When trigonal NiCo2Fe3 (P-3m1, #164) is calculated with PBEsol, the magnetic moment is 2.06 μB/atom.
We ran PBEsol on Heusler GaMnCo2 (Fm-3m, #225) (+4.5% [110] uniaxial strain, lateral dimensions fixed) and found that its magnetic moment is 1.03 μB/atom. In the lab, unstrained GaMnCo2 (L21 full Heusler (Cu2MnAl type), Fm-3m) shows a saturation moment per atom of 1.012 μB (magnetometry).
We ran PBEsol on orthorhombic NiLa2O4 (Fmmm, #69) (+6.75% shear deformation between [001] and [110]) and found that its magnetic moment is 0.00 μB/atom.
When rhombohedral FeLaO3 (R-3c, #167) is calculated with PBE, the magnetic moment is 0.62 μB/atom. As measured, FeLaO3 (orthorhombic perovskite, Pnma) has a saturation moment per atom of 0.0088 μB (single crystal, in a saturating field, weak ferromagnetic moment of canted antiferromagnet).
We ran PBEsol on rhombohedral Cr2S3 (R-3, #148) and found that its magnetic moment is 0.00 μB/atom.
When tetragonal Ir5CrMg2B2 (P4/mbm, #127) is calculated with PBE, the magnetic moment is 0.00 μB/atom.
When α-MnTe (P63/mmc, #194) ((0001) biaxial strain, ε∥ = -3%, ε⊥ = 0) is calculated with PBE+rVV10L, the magnetic moment is 0.00 μB/atom.
When monoclinic ZnCoO2 (Cm, #8) is calculated with PBEsol, the magnetic moment is 0.00 μB/atom.
We ran rev-vdW-DF2 on monoclinic MnPS3 (C2/m, #12) (ε_[010] = +2.25%, uniaxial) and found that its magnetic moment is 0.00 μB/atom.
When tetragonal Al2NiTi (I4/mmm, #139) is calculated with PBEsol, the magnetic moment is 0.00 μB/atom.
We ran PBEsol on orthorhombic VTi2WO8 (C222, #21) (+3.6% [010] uniaxial strain, lateral dimensions fixed) and found that its magnetic moment is 0.22 μB/atom.
When a 2D sheet of WVSe4 (+4% in-plane biaxial strain) is calculated with r2SCAN+rVV10, the magnetic moment is 0.16 μB/atom.
We ran PBE+U on AgCuNi2O4 (P63/mmc) and found that its magnetic moment is 0.25 μB/atom.
When a 2D sheet of FeMnSSe (in-plane uniaxial ε = +2.4%, ⊥ shortest lattice translation) is calculated with HSEsol (remark: doubtful), the magnetic moment is 0.25 μB/atom.
We ran WC on orthorhombic VLaLiAs2 (Pmmm, #47) (magnetic moments reversed on every other (100) plane) and found that its magnetic moment is 0.00 μB/atom.
We ran PBEsol on orthorhombic Co3Fe3Mn2 (Pmm2, #25) (+3.6% [100] uniaxial strain, lateral dimensions fixed) (remark: doubtful) and found that its magnetic moment is 0.43 μB/atom.